Computed values

Within DFT (LDA), tetragonal RbNaCdSnS4 in I-4, #82 is found to have a mean atomic volume of 25.5 Å^3/atom. CdZn4Se5 in R3m (-0.75% biaxial strain in the (0001) plane) was studied in vdW-DF2, where its mean atomic volume equals 27.0 Å^3/atom. cubic SrCaSc4O8 in F-43m, #216 was studied in r2SCAN+D3(BJ), where its mean atomic volume equals 13.6 Å^3/atom. Within DFT-PBEsol, tetragonal Au2HgSiSe4 in I-42m, #121 is found to have a mean atomic volume of 24.9 Å^3/atom. cubic silicon (Si) in Ia-3, #206 (+1.5% uniaxial strain along [001]) was studied in modified Tersoff (force field), where its mean atomic volume equals 18.1 Å^3/atom. When unstrained Si (Ia-3) is measured, the volume is 18.26 Å³/atom (diffraction). cubic NbRhSi in F-43m, #216 was studied in DFT-r2SCAN, where its mean atomic volume equals 16.9 Å^3/atom. In experiments on NbRhSi (Pnma), the volume is 14.48 Å³/atom (diffraction). monoclinic Ti2TaSi3 in P2/m, #10 was studied in DFT-PBEsol, where its mean atomic volume equals 14.5 Å^3/atom. Within DFT-r2SCAN, Zn5S2Se2Te in R3m (+3% biaxial strain in the (10-10) plane) is found to have a mean atomic volume of 23.4 Å^3/atom.